DFT results

Calculations on In6P5As (space group C222) (under biaxial strain of -2.4% in the (001) plane) with PET-MAD-S 1.6 (machine-learned potential) yield a volume per atom of 26 A^3/atom.

Calculations on a sheet of platinum palladium sulfide PtPdS4 (-1.5% in-plane biaxial strain) with PBE0@PBE yield a theoretical VBM–CBM gap of 2.4 eV.

Calculations on a sheet of GaSe (+2% biaxial strain in its plane) with GGA-PBEsol yield a mean NN distance of 2.458 Å, a thickness excluding van der Waals radii of 4.719 Å, a smallest first-neighbour distance of gallium of 2.435 Å and a maximum distance from Ga to its first-shell neighbors of 2.481 Å.

With MACE-MPA-0 (machine-learned potential), we obtain for XA-type AlCoCr2 a volume per atom of 12 A^3/atom.

With HSE06@PBE, we obtain for HfSiO4 (space group F-43m) a theoretical direct band gap of 6.399 eV.

Calculations on the platinum palladium nickel germanide PtPd2NiGe4 (space group Pm) with GGA-PBEsol yield a theoretical VBM–CBM gap of 0.0 eV.

Calculations on the tantalum niobium oxide TaNbO5 (space group I4mm) (under an applied pressure of 6 GPa) with GGA-PBE yield an effective mass of electrons of 0.39 m0.

With GGA-PBEsol, we obtain for NbTaSi4 (space group Amm2) a density of electronic states g(E) within roughly 0.2 eV on either side of the Fermi level of 0.416 states/eV per atom.

Calculations on ordered Ta0.2Nb0.8N (space group P-6m2) (under biaxial strain of -1.2% in the (11-20) plane) with GGA-PBE yield a density of electronic states g(E) within roughly 0.2 eV on either side of the Fermi level of 0.098 states/eV per atom.

With r²SCAN, we obtain for LaAu3GaAl intermetallic (space group P2/m) (remark: doubtful: it includes the strain energy of another functional's geometry) a heat of formation of -0.7 eV/atom.

With GGA-PBE, we obtain for ordered AlP0.5As0.5 (space group C2) a direction-averaged hole mass mh (harmonic mean) of 0.287 m0, a G_VRH of 43.27 GPa, an isotropic Young's modulus in the Voigt–Reuss–Hill (VRH) scheme of 108.8 GPa, a polycrystalline Poisson's ratio ν (Hill average) of 0.257 and an empirical Vickers hardness estimate of 6.534 GPa.

With GGA-PBEsol, we obtain for Ti2BaSb2S (space group P4/mmm) (+0.8% [001] uniaxial strain) a density of electronic states g(E) within roughly 0.2 eV on either side of the Fermi level of 0.936 states/eV per atom, a spin polarization near the Fermi level of 26.90 %, a largest single-site spin moment (m_max) of 0.506 Bohr magnetons, a strain-induced change in total energy of 0.405 meV atom⁻¹ and a σ_uniaxial (tensile > 0) of 0.562 GPa.

With WC, we obtain for PtNi3Si4 (space group Pm) (+2.4% biaxial strain in the (010) plane) a theoretical VBM–CBM gap of 0.0 eV.

Calculations on SrZrPd4Al4 intermetallic (space group P4mm) with MACE-MPA-0 (machine-learned potential) yield a bulk elastic modulus of 92 GPa.

Calculations on Al4NPSb2 (space group R3m) (at 1 GPa) with GGA-PBE yield a density of electronic states g(E) within roughly 0.2 eV on either side of the Fermi level of 0.136 states/eV per atom.

In the lab, TiSi2 (Fddd) at ambient pressure shows a volume of 14.14 Å³/atom (diffraction). With MS2, we obtain for C54 TiSi2 (space group Fddd) (at 6 GPa) a volume per atom of 13 A^3/atom.

With GGA-PBEsol, we obtain for ordered Sn0.5Ge0.5O2 (space group P-421m) a G_VRH of 105.1 GPa, an isotropic Young's modulus in the Voigt–Reuss–Hill (VRH) scheme of 269.3 GPa, an elastic stiffness constant C11 of 252.9 GPa, an elastic stiffness constant C12 of 162.2 GPa and an elastic stiffness constant C13 of 151.5 GPa.

Calculations on ordered AgCl0.25I0.75 (space group P3m1) (-1% [11-20] uniaxial strain) with LDA yield a direction-averaged hole mass mh (harmonic mean) of 0.538 m0, a strain-induced change in total energy of 0.188 meV atom⁻¹ and a σ_uniaxial (tensile > 0) of -0.213 GPa.

Calculations on MgZn3S4 (space group P3m1) (+3% biaxial strain in the (0001) plane) with MACE-MPA-0+D3(BJ) (machine-learned potential) yield a strain-induced change in total energy of 14.59 meV atom⁻¹ and a ⟨σ∥⟩ (tension positive) of 3.697 GPa.

Calculations on ordered Ge0.5Si0.5O2 (space group P-421m) (in the SnSiO4 lattice) with GGA-PBE yield a mean NN distance of 1.877 Å and an average of the 6 shortest interatomic distances from the Ge site of 1.995 Å.

Calculations on Se (space group P3121) (applied [11-20]–[1-100] shear of +3%) with PET-OMat-S+D3(BJ) (machine-learned potential) yield a strain-induced change in total energy of 0.829 meV atom⁻¹ and a shear stress of 0.354 GPa.

With GGA-PBE, we obtain for a sheet of GeSe (remark: without LO-TO splitting) a highest Γ-point phonon frequency of 274 1/cm.

With AM05, we obtain for FeNi3B2 (space group Fmm2) (+3% uniaxial strain along [010], other dimensions held) (remark: not the ground state) a net magnetic moment μ of 0.4 Bohr magnetons per atom.

Calculations on RbAu4Tl6 intermetallic (space group P-6m2) with PET-OMat-S (machine-learned potential) yield a softest optical mode frequency at q = 0 (negative if unstable) of 16.86 1/cm.

Measurements on HFeO2 (α (goethite), Pnma) find an ordered moment of 4 μB (for Fe). Calculations on α-HFeO2 (FM ordering) with GGA-PBE yield a largest single-site spin moment (m_max) of 3.566 Bohr magnetons.

Calculations on the aluminum vanadium nitride Al3V3N8 (space group R-3m) (under biaxial strain of -1.5% in the (0001) plane) with GGA-PBE yield a strain-induced change in total energy of 6.119 meV atom⁻¹ and a ⟨σ∥⟩ (tension positive) of -6.478 GPa.

With GGA-PBEsol, we obtain for the vanadium cobalt silicide VCoSi (space group F-43m) a theoretical VBM–CBM gap of 0.5 eV.

Experimentally, unstrained TiBaO3 (Amm2) has a volume of 12.87 Å³/atom (diffraction). Calculations on orthorhombic TiBaO3 (under biaxial strain of -1.2% in the (001) plane) with GGA-PBEsol yield a volume per atom of 13 A^3/atom.

With r²SCAN, we obtain for Zr2N2S (space group P63/mmc) a heat of formation of -2.0 eV/atom.

With vdW-DF-cx, we obtain for WTaS2Se2 (space group P3m1) ((0001) plane strained biaxially by -2.4%, remaining dimensions unchanged) a density of electronic states g(E) within roughly 0.2 eV on either side of the Fermi level of 0.441 states/eV per atom.

Calculations on CsTlPtCl3Br3 (space group R3m) with HSE06@PBE yield a theoretical direct band gap of 2.749 eV.

With GGA-PBE, we obtain for a sheet of indium sulfide InS an IP of 6.4 eV.